First-principles data

Al₄Ge₂NiY₂ in I4/mmm, no. 139, -1.2% biaxial strain in the (110) plane
functional: r2SCAN
atomic volume: 18.0 Å^3/atom

ordered HfSSe₀.₅Te₀.₅ in Cm, no. 8, at 1 GPa
functional: rev-vdW-DF2
atomic volume: 24.3 Å^3/atom

Cu2SiSe3 in Cc, -1.6% biaxial strain in the (010) plane
functional: PET-OMat-S (machine-learned potential)
atomic volume: 20.8 Å^3/atom

NbMoWSSe5 in Cm
functional: r²SCAN+D3(BJ)
atomic volume: 20.5 Å^3/atom

Ba₃FGaO₄ in I4/mcm, no. 140
functional: SevenNet-l3i5 (machine-learned potential)
atomic volume: 17.8 Å^3/atom

Ir₅MnTi₂ in Amm2, no. 38
functional: r2SCAN
atomic volume: 14.4 Å^3/atom

ordered LuW₀.₅Mo₀.₅ in P4mm, no. 99, -2% biaxial strain in the (100) plane
functional: PBEsol
atomic volume: 20.1 Å^3/atom

Al₂Cd₂O₅ in R3m, no. 160
functional: r2SCAN
atomic volume: 11.7 Å^3/atom

C₃N₈Si₃ in P-6, no. 174
functional: HSE06
atomic volume: 8.1 Å^3/atom

Ni2B in I4/mcm, +0.5% uniaxial strain along [001]
functional: PET-OMAD-S (machine-learned potential)
atomic volume: 8.5 Å^3/atom
observed: unstrained Ni2B (I4/mcm): volume 8.82 Å³/atom (diffraction)

Co₂Ni₅Pt₄ in Cm, no. 8
functional: EAM (force field)
atomic volume: 12.1 Å^3/atom

PdPtSi in Amm2, no. 38, -1.5% uniaxial strain along [100]
functional: PET-OMat-S (machine-learned potential)
atomic volume: 14.6 Å^3/atom

SSnTe in F-43m, no. 216
functional: PBEsol
atomic volume: 27.9 Å^3/atom

Al₅As₂GaP₄ in Cm, no. 8, -2% biaxial strain in the (001) plane
functional: GFN1-xTB (tight binding)
atomic volume: 21.1 Å^3/atom

C₁₆H₁₁ClO in P1, no. 1, +0.5% biaxial strain in the (001) plane
functional: rVV10
atomic volume: 10.0 Å^3/atom
observed: unstrained C16H11ClO (P1): volume 10.22 Å³/atom (100 K, diffraction)

Ir2HgGa in P4/mmm
functional: r2SCAN
atomic volume: 15.6 Å^3/atom

Hf₂RuV in P4/mmm, no. 123
functional: r2SCAN
remark: not the ground state
atomic volume: 17.6 Å^3/atom

Ta₄W₅ in I4/mmm, no. 139
functional: optPBE-vdW
atomic volume: 17.0 Å^3/atom

AgAlSiTe₄ in I-4, no. 82, +1.6% uniaxial strain along [001]
functional: B1WC
atomic volume: 29.6 Å^3/atom

C5H12Cl2N4OZn in P-1, at 6 GPa
functional: LDA
atomic volume: 7.9 Å^3/atom
observed: C5H12Cl2N4OZn (P-1) at ambient pressure: volume 11.14 Å³/atom (100 K, diffraction)

Hf8Co4As3P in Cm
functional: PET-OMat-S (machine-learned potential)
atomic volume: 17.0 Å^3/atom

hexagonal tungsten carbide, -3% uniaxial strain along [11-20]
functional: HSE12s
atomic volume: 10.0 Å^3/atom
observed: unstrained WC (P-6m2): volume 10.32 Å³/atom (diffraction)

Ge3SnSe2Te2 in P4mm
functional: PET-OMat-S (machine-learned potential)
atomic volume: 27.1 Å^3/atom

ordered Mg₀.₂Hg₀.₄Zn₀.₄Te in C222₁, no. 20
functional: PBEsol
remark: doubtful: it relaxed to a cell whose proportions differ from the given one's by over 8%
atomic volume: 31.6 Å^3/atom

C₅Ti₂WZr₂ in R-3m, no. 166, R-3m order with 25% unlike pairs
functional: PBEsol
atomic volume: 11.0 Å^3/atom

CdSeSn in R3m, no. 160
functional: SevenNet-0 (machine-learned potential)
remark: doubtful: it relaxed to a cell whose proportions differ from the given one's by over 8%
atomic volume: 30.6 Å^3/atom

Al₄CaLa in F-43m, no. 216
functional: MACE-MPA-0 (machine-learned potential)
atomic volume: 21.8 Å^3/atom

HgTe in P3221
functional: LAK
atomic volume: 38.5 Å^3/atom
observed: HgTe (F-43m): volume 33.70 Å³/atom (diffraction)

ErKS₂ in P6₃/mmc, no. 194
functional: PET-OMat-S (machine-learned potential)
atomic volume: 25.7 Å^3/atom
observed: ErKS2 (R-3m): volume 25.17 Å³/atom (296 K, diffraction)

ordered ZnSe₀.₅Te₀.₅ in R3m, no. 160, R3m order with 50% unlike pairs
functional: PBEsol
atomic volume: 25.2 Å^3/atom

CdGa4P4S in R3m, +1.5% biaxial strain in the (10-10) plane
functional: HSE06
atomic volume: 21.6 Å^3/atom

W2Co2NiRh in C2, -1.6% biaxial strain in the (001) plane
functional: PET-OMAD-S (machine-learned potential)
atomic volume: 12.3 Å^3/atom